Computed values

Calculations on the (310) Mn6CoOs surface (space group Cmmm, No. 65) with r2SCAN meta-GGA yield an E_vac − E_F of 4.00 eV.
With HSE06 hybrid DFT, we obtain for CuAu-type In0.5Ga0.5As a theoretical E_g (direct) of 0.71 eV and a theoretical band gap with SOC of 0.58 eV. As measured, In0.5Ga0.5As (alloy, F-43m) has a band gap of 0.81 eV.
With r2SCAN meta-GGA, we obtain for MgZn3Te4 (space group I-42m) a theoretical band gap E_g of 1.98 eV. In the lab, MgZn3Te4 (alloy, F-43m) shows a band gap of 2.4 eV (UV-vis-NIR transmittance).
With r²SCAN+rVV10, we obtain for ZnIn2Se2S2 (space group P-42m) a largest longitudinal-mode acousto-optic figure of merit of 22.51 10⁻¹⁵ s³/kg, a max. Brillouin FOM (n⁷p²/ρv) of 635 10⁻⁹ m² s/kg, a pressure derivative of the average refractive index (dn/dP) of 16.68 10⁻³ per GPa and a stress-optical constant C_max of 21.23 per TPa.
Calculations on thiogallate-type CdAl2S4 with r²SCAN+rVV10 yield a net spin moment of 0.00 μB per atom.
Calculations on CrOF (space group Pmmn, No. 59) with r²SCAN+rVV10 yield a net spin moment of 0.00 μB per atom.
With r2SCAN meta-GGA, we obtain for the (110) B2 ZrIr surface a γ_surf of 1.36 J m⁻².
Calculations on rock-salt HfC (space group Fm-3m) with linear response in r²SCAN yield an EPC constant λ of 0.19.
With AMSET without the carriers' screening of phonons (r²SCAN's bands fitted to HSE06's, with spin-orbit coupling), we obtain for Ca3(BO3)P (space group P63/mmc, No. 194) a μ_p at 900 K from AMSET of 1 cm²/(V s), a maximum p-type power factor at 900 K from AMSET of 5.8 μW/(cm K²), a Seebeck coefficient calculated with AMSET at 900 K and a hole concentration of 10¹⁹ cm⁻³ of 648 uV/K, a ZT_max (p-type, T = 900 K, κ_ph assumed) of 0.47, a second-best-axis μ_p at 900 K computed with AMSET of 0.0 cm²/(V s) and an intrinsic hole–polar-phonon scattering rate at 900 K of 974.9 per ps.
Calculations on V4CrOs (space group P3m1, No. 156) with r2SCAN meta-GGA yield a volumetric mass density of 9.55 g/cm3, a decomposition energy (negative if stable) of 44 meV per atom, an atomisation energy per atom of 5.31 eV atom⁻¹ and a density of states at the Fermi level of 0.57 per eV per atom.
With Boltzmann equation in r²SCAN, with In's mass set to 45, we obtain for hexagonal InGaO3 (space group P63/mmc, No. 194) (temperature: 300, grain: 20, mass of: In, mass: 45.0) an orientation-averaged phonon thermal conductivity at room temperature from the Boltzmann transport equation using r²SCAN and a modified mass for one element of 24.96 W m⁻¹ K⁻¹, a maximum directional κ_L at room temperature from the r2SCAN phonon Boltzmann transport equation with one element's mass modified of 26.37 W m⁻¹ K⁻¹, a smallest principal component of the lattice thermal conductivity tensor at room temperature from the Boltzmann transport equation with r²SCAN and a modified mass for one element of 22.13 W m⁻¹ K⁻¹, a r2SCAN-BTE phonon thermal conductivity anisotropy factor (highest/lowest direction) at room temperature after changing the atomic mass of one element of 1.19, an isotopically pure average lattice thermal conductivity at room temperature (r2SCAN, BTE, one element's mass changed) of 25.14 W m⁻¹ K⁻¹ and an average frequency-normalised phonon broadening at room temperature from Boltzmann transport in r2SCAN with a modified mass for one element of 1.40 %.
Calculations on Ga5As3Se3 (space group Cm, No. 8) with r²SCAN+rVV10 yield a volumetric mass density of 5.21 g/cm3, a decomposition energy (negative if stable) of 15 meV per atom and an atomisation energy per atom of 3.49 eV atom⁻¹.
Calculations on Ag2GaBO4 (space group Pc, No. 7) with r²SCAN+rVV10 yield a volumetric mass density of 6.70 g/cm3, a decomposition energy (negative if stable) of 82 meV per atom and an atomisation energy per atom of 4.89 eV atom⁻¹.
Calculations on NaBeAs (space group P63/mmc) with HSE06 hybrid DFT yield a volume of 18.7 Å³/atom. As measured, it has a volume of 18.85 Å³/atom (diffraction).
Calculations on Mn5Co3 (space group Cmmm, No. 65) with DFT (PBEsol) yield an average phonon-limited current spin polarization of -23 %, a maximum spin polarization of the phonon-limited current over all directions of 38 %, a magnitude of the mean phonon-limited current spin polarization of 23 % and an e-ph-limited resistivity at room temperature, minimised over current direction of 15.62 μΩ-cm.
With r2SCAN meta-GGA, we obtain for ScTiB4 (space group P6/mmm, No. 191) a shear modulus G of 240 GPa and a Young's modulus E of 530 GPa.